Calculated properties

Calculations on BaNiF6 (space group R-3m) (+1.5% biaxial strain in the (0001) plane) with HSE06 yield an a-axis length of 7.478 angstrom, a lattice parameter c of 6.952 angstrom, a mass density of 4.587 g/cm3, an average nearest-neighbor distance ⟨d_NN⟩ of 1.904 angstrom, a minimum first-shell distance around Ba of 2.810 angstrom and a longest Ba–X distance (X = first-shell neighbor) of 2.892 angstrom. With r2SCAN, we obtain for Al2Ba2O9SnSr (space group P-3m1, No. 164) an a-axis length of 5.598 angstrom, a lattice parameter c of 6.847 angstrom, a mass density of 6.068 g/cm3 and an average nearest-neighbor distance ⟨d_NN⟩ of 2.105 angstrom. Calculations on HfZrNi8As4 (space group Cmmm) with r2SCAN yield an a-axis length of 9.906 angstrom, a b-axis lattice constant of 9.933 angstrom, a lattice parameter c of 3.723 angstrom, a mass density of 9.419 g/cm3, an average nearest-neighbor distance ⟨d_NN⟩ of 2.397 angstrom and a minimum first-shell distance around Ni of 2.321 angstrom. With r2SCAN, we obtain for TlSe-type GaInSe2 ((001) in-plane biaxial strain of +2.4%) an a-axis length of 8.316 angstrom, a lattice parameter c of 6.276 angstrom, a mass density of 5.242 g/cm3, an average nearest-neighbor distance ⟨d_NN⟩ of 2.610 angstrom, a minimum first-shell distance around Ga of 2.434 angstrom and a longest Ga–X distance (X = first-shell neighbor) of 2.434 angstrom. Experimentally, unstrained GaInSe2 (I4/mcm) has a = 8.051, c = 6.317 Å (X-ray diffraction). Calculations on Ag2InLa4Rh (space group R-3m, No. 166) ((0001) in-plane biaxial strain of +2%) with r2SCAN yield an a-axis length of 5.497 angstrom, a lattice parameter c of 25.45 angstrom, a mass density of 7.399 g/cm3, an average nearest-neighbor distance ⟨d_NN⟩ of 3.097 angstrom, a minimum first-shell distance around Ag of 3.191 angstrom and a longest Ag–X distance (X = first-shell neighbor) of 4.023 angstrom. With r2SCAN, we obtain for CoIr5Ta2 (space group Amm2, No. 38) ((001) in-plane biaxial strain of +0.5%) an a-axis length of 4.439 angstrom, a b-axis lattice constant of 5.538 angstrom, a lattice parameter c of 9.472 angstrom, a mass density of 19.71 g/cm3, an average nearest-neighbor distance ⟨d_NN⟩ of 2.690 angstrom and a minimum first-shell distance around Co of 2.685 angstrom. With PBEsol, we obtain for full-Heusler AlMn2V (remark: doubtful) an a-axis length of 5.740 angstrom, a mass density of 6.596 g/cm3 and an average nearest-neighbor distance ⟨d_NN⟩ of 2.485 angstrom. Measurements on AlMn2V (Fm-3m) find a = 5.874 Å (L21, 298 K). With r2SCAN, we obtain for lead dioxide (space group C2/m, No. 12) an a-axis length of 15.60 angstrom, a b-axis lattice constant of 3.406 angstrom, a lattice parameter c of 5.006 angstrom, a mass density of 9.005 g/cm3, an average nearest-neighbor distance ⟨d_NN⟩ of 2.167 angstrom and a ∠(a, c) of the conventional cell of 95.72 deg. Experimentally, PbO2 (plattnerite, P42/mnm) has a density of 9.375 g/cm³ (given as specific gravity). Calculations on Au2Cs3I (space group C2/m, No. 12) (Immm site ordering) with HSE06 yield an a-axis length of 5.359 angstrom, a b-axis lattice constant of 7.621 angstrom, a lattice parameter c of 16.13 angstrom, a mass density of 4.636 g/cm3 and an average nearest-neighbor distance ⟨d_NN⟩ of 3.753 angstrom. With PBEsol, we obtain for As3Ga4InN2 (space group R3m, No. 160) (ε_[11-20] = -2.4%, uniaxial) an a-axis length of 3.739 angstrom, a lattice parameter c of 47.16 angstrom, a mass density of 5.748 g/cm3, an average nearest-neighbor distance ⟨d_NN⟩ of 2.209 angstrom, a minimum first-shell distance around Ga of 1.934 angstrom and a longest Ga–X distance (X = first-shell neighbor) of 2.470 angstrom. Calculations on Ag2SSeTl2 (space group P4mm, No. 99) with r2SCAN yield an a-axis length of 4.260 angstrom, a lattice parameter c of 8.226 angstrom, a mass density of 8.184 g/cm3 and an average nearest-neighbor distance ⟨d_NN⟩ of 2.874 angstrom. Calculations on WMo2S2Se4 (space group Cm) with HSE06+D3 yield an a-axis length of 15.95 angstrom, a b-axis lattice constant of 3.226 angstrom, a lattice parameter c of 7.462 angstrom, a mass density of 7.181 g/cm3, an average nearest-neighbor distance ⟨d_NN⟩ of 2.449 angstrom and a ∠(a, c) of the conventional cell of 114.4 deg.